## rhombohedral LaAlO3 [R-3c], temperature: 300
HSE06 results
κL along c at 300 K (HSE06, phonon BTE): 10.33 W m⁻¹ K⁻¹
lab value: thermal conductivity = 9 W/(m K) (295 K)

## RbInTe2 [I4/mcm], temperature: 300
HSE06 results
κL along c at 300 K (HSE06, phonon BTE): 1.88 W m⁻¹ K⁻¹

## thortveitite-type Lu2Si2O7, temperature: 300
HSE06 results
κL along c at 300 K (HSE06, phonon BTE): 9.76 W m⁻¹ K⁻¹
lab value: thermal conductivity = 4.4 W/(m K) (295 K)

## YHf3N5 [Cmcm], temperature: 300
HSE06 results
κL along c at 300 K (HSE06, phonon BTE): 7.83 W m⁻¹ K⁻¹

## Cu3In2GaO6 [C2/m], temperature: 300, grain: 50
HSE06 results
κL along c at 300 K (HSE06, phonon BTE): 33.73 W m⁻¹ K⁻¹
fraction of bulk lattice thermal conductivity retained at a grain size of 50 nm at 300 K (HSE06): 30 %

## MgGa2GeN4 [Pmn2_1], temperature: 300
HSE06 results
κL along c at 300 K (HSE06, phonon BTE): 96.78 W m⁻¹ K⁻¹

## LiBaGa3N4 [P2/m], temperature: 300
HSE06 results
κL along c at 300 K (HSE06, phonon BTE): 2.65 W m⁻¹ K⁻¹

## YCuO2 [R-3m], temperature: 300
HSE06 results
κL along c at 300 K (HSE06, phonon BTE): 32.77 W m⁻¹ K⁻¹

## Li2GeV2O8 [P-4], temperature: 300
HSE06 results
κL along c at 300 K (HSE06, phonon BTE): 1.97 W m⁻¹ K⁻¹

## RaNiO3 [P6_3/mmc], temperature: 300
HSE06 results
κL along c at 300 K (HSE06, phonon BTE): 47.30 W m⁻¹ K⁻¹

## Ga2OF4 [P-1], temperature: 300
HSE06 results
κL along c at 300 K (HSE06, phonon BTE): 2.13 W m⁻¹ K⁻¹

## Ba2CaBi2 [Pnma], temperature: 300
HSE06 results
κL along c at 300 K (HSE06, phonon BTE): 0.35 W m⁻¹ K⁻¹

## Zn4H2SCl4 [I-4], temperature: 300
HSE06 results
κL along c at 300 K (HSE06, phonon BTE): 0.40 W m⁻¹ K⁻¹

## LiAlSi7As2 [P3m1], temperature: 300
HSE06 results
κL along c at 300 K (HSE06, phonon BTE): 4.30 W m⁻¹ K⁻¹

## SrPtO3 [Cmcm], temperature: 300
HSE06 results
κL along c at 300 K (HSE06, phonon BTE): 22.85 W m⁻¹ K⁻¹

## Al2Si2O7 [C2/c], temperature: 300
HSE06 results
κL along c at 300 K (HSE06, phonon BTE): 23.77 W m⁻¹ K⁻¹